Simulation summary

In2Y3N5 (space group R-3m, No. 166) was studied in r2SCAN+rVV10, where its calculated min. direct gap equals 1.467 eV.

Within revPBE, ordered Ge0.25Si0.75 (space group R3m, No. 160) (biaxial ε∥ = +0.75%, (0001) plane) is found to have a calculated min. direct gap of 1.023 eV.

Within GW (G0W0 from PBE), zinc blende ScN is found to have a calculated min. direct gap of 3.506 eV. As measured, ScN (rock-salt, Fm-3m) has a smallest direct gap of 2.1 eV.

ordered Zr0.5Hf0.5O2 (space group P-4m2, No. 115) (biaxial ε∥ = -1%, (001) plane) was studied in HSE06@PBE, where its calculated min. direct gap equals 6.478 eV.

Within GLLB-SC, InGa3O6 (space group R3) (+1.5% uniaxial strain along [0001], other dimensions held) is found to have a calculated min. direct gap of 4.153 eV. Experiment gives In0.5Ga1.5O3 (alloy, monoclinic beta-Ga2O3 type (dominant), C2/m) a band gap of 4.55 eV (film).

Within DFT (LDA), 21R-SiC (biaxial ε∥ = +1.5%, (11-20) plane) is found to have a calculated min. direct gap of 2.840 eV. When unstrained SiC (3C, F-43m) is measured, the smallest direct gap is 6.0 eV (298 K).

Within AM05, GaAl2P3 (space group P3m1) is found to have a calculated min. direct gap of 2.078 eV.

Within r2SCAN+rVV10, As2S3 (space group R-3m, No. 166) is found to have a calculated min. direct gap of 0.981 eV. As measured, As2S3 (phase not stated) has a smallest direct gap of 2.9 eV (single crystal, optical absorption and reflectivity).